Calculated properties

| crystal | symmetry | system | theory | result | expt. |
|---|---|---|---|---|---|
| Mn7CuN2 (manganese copper nitride) | P4/mmm | - | MACE-MPA-0 (machine-learned potential) | C44 76.55 GPa; isotropic Poisson ratio (VRH) 0.262; longitudinal wave velocity of the polycrystalline aggregate 6.122 km s⁻¹; polycrystalline transverse sound velocity 3.478 km s⁻¹; Θ_D (elastic) 521.8 K | - |
| ordered Mg0.5Zn0.5O | Pmmn | - | GW (G0W0 from PBE) | calculated minimum vertical band gap 4.876 eV | Mg0.5Zn0.5O (alloy, P63mc): band gap = 4.5 eV (film) |
| Mg6SeS2Te3 | P31m | +1% (0001) biaxial strain | HSE | electron band mass 0.24 m₀ | - |
| IrAlO4 (iridium aluminum oxide) | Pmmm | Pmmm ordered phase, 0% dissimilar pairs | HSE | electronic DOS in a window of about ±0.4 eV centered on the Fermi energy 0.181 states/eV per atom; near-E_F spin polarization 31.74 %; largest atomic spin magnetic moment 0.619 Bohr magnetons | - |
| SeOH2 | Pca21 | - | HSE06+D3 | calculated minimum vertical band gap 3.490 eV; hole effective mass (harmonic mean over directions) 1.922 m₀ | - |
| RuMo4Ni intermetallic | P3m1 | - | SevenNet-0 (machine-learned potential) | formation energy 0.02 eV per atom | - |
| HgZn6Te7 (mercury zinc telluride) | I-4m2 | - | Stillinger-Weber (force field) | lowest q = 0 optical phonon frequency ν_opt (minus sign if imaginary) 27.51 cm⁻¹ | - |
| C6H5ClN2O2 | Pc | at 1 GPa | r2SCAN+D3(BJ) | calculated bandgap energy 1.46 eV | - |
| MgLa2CoCu intermetallic | P4/mmm | - | mBEEF | calculated bandgap energy 0.00 eV | - |
| Cr4InTe8 (chromium indium telluride) | F-43m | AFM ↑↑↓↓ | HSE12s | net magnetization 0.00 μB per atom | - |
| TiCl3 | - | sheet, +4% uniaxial strain along a shortest lattice vector, other dimensions held | r²SCAN | largest atomic spin magnetic moment 0.894 Bohr magnetons; total energy per atom referenced to zero strain 3.398 meV per atom; uniaxial membrane stress (negative in compression) 0.898 N/m | - |
| Ba4Rh2Au2CN | I4/mmm | - | r²SCAN | formation energy -0.57 eV per atom | - |
| Hf5Bi4 intermetallic | I4/m | - | BEEF-vdW | calculated bandgap energy 0.00 eV | - |
| SrGa2P2 (strontium gallium phosphide) | P63/mmc | - | GGA-PBEsol | formation energy -0.67 eV per atom | - |
| GeH2ClI | Pna21 | at 2 GPa | HSE06+D3 | mean atomic volume 21.0 Å³ per atom | - |
| titanium(IV) sulfide | Pa-3 | - | rSCAN | electronic DOS in a window of about ±0.4 eV centered on the Fermi energy 0.502 states/eV per atom | - |